First-principles data

crystal; space group; system; expt.; theory; remark; result
HgPbS2; R-3m; at p = 8 GPa; -; PET-OMAD-S (machine-learned potential); without LO-TO splitting; highest optical phonon frequency at Γ 261 cm^-1
GaAlNSb; Pmm2; -; -; DFT (PBEsol); -; average Fermi velocity 7.487 10⁵ m/s
V3As2Se3; P-62m; -; -; PET-OMat-S (machine-learned potential); "not the ground state; without LO-TO splitting"; highest optical phonon frequency at Γ 298 cm^-1
δ′-dititanium nitride; -; at p = 5 GPa; Ti2N (I41/amd) at ambient pressure: volume = 12.58 Å³/atom (diffraction); DFT (PBE); -; cell volume per atom 12.4 Å3/atom
InScN2; R-3m; +0.75% (0001) biaxial strain; -; AM05; -; "strain energy per atom 1.699 meV/atom; average in-plane normal stress (+ tensile, − compressive) 3.061 GPa"
Ti6VSiC4; P-6m2; -; -; DFT (r2SCAN); -; "electronic density of states near the Fermi level (within about 0.4 eV) 0.424 states/eV per atom; spin polarization around the Fermi energy 14.26 %; largest single-site spin moment (m_max) 1.611 Bohr magnetons"
NbNa3O8; I-42m; -; -; HSE06@PBE; -; calculated band gap Eg 5.07 eV
wurtzite cadmium monoxide; P63mc; +2% (0001) biaxial strain; -; WC; -; lowest optical phonon frequency at Γ (imaginary shown as negative) 63.76 cm^-1
Ga4TeSe2S; P3m1; -; -; PBEsol+D3(BJ); -; cell volume per atom 23.8 Å3/atom
dimagnesium silicate; Fd-3m; -; volume = 9.36 Å³/atom (diffraction); SevenNet-0+D3(BJ) (machine-learned potential); -; cell volume per atom 9.5 Å3/atom
InGaSSe; -; sheet, -0.5% biaxial strain in its plane; -; DFT (r2SCAN); -; calculated minimum vertical band gap 1.792 eV
NaTlF2; R-3m; using the KNaF2 cell parameters; -; SevenNet-0+D3(BJ) (machine-learned potential); -; lowest optical phonon frequency at Γ (imaginary shown as negative) 75.70 cm^-1
VMnO3; R3c; -; -; MACE-MPA-0 (machine-learned potential); doubtful: it relaxed to a cell whose proportions differ from the given one's by over 8%; cell volume per atom 11.0 Å3/atom
TiSiC2; Pm; Pm ordering, 67% unlike pairs; -; rVV10; doubtful: it includes the strain energy of another functional's geometry; energy relative to the R3m ordering 46.17 meV/atom
yttrium orthocobaltite; R3c; -; -; DFT (PBE); -; "crystal density 6.227 g/cm3; average nearest-neighbour interatomic distance 1.986 Å; a-axis length 5.383 Å; length of lattice vector c 12.49 Å; average distance from the Co site to its 6 nearest neighbors 1.933 Å"
GeSi2N4; Pm; -0.75% (010) biaxial strain; -; GFN1-xTB (tight binding); -; "mh* (harmonic average over directions) 1.931 m_e; strain energy per atom 1.512 meV/atom; average in-plane normal stress (+ tensile, − compressive) -2.756 GPa"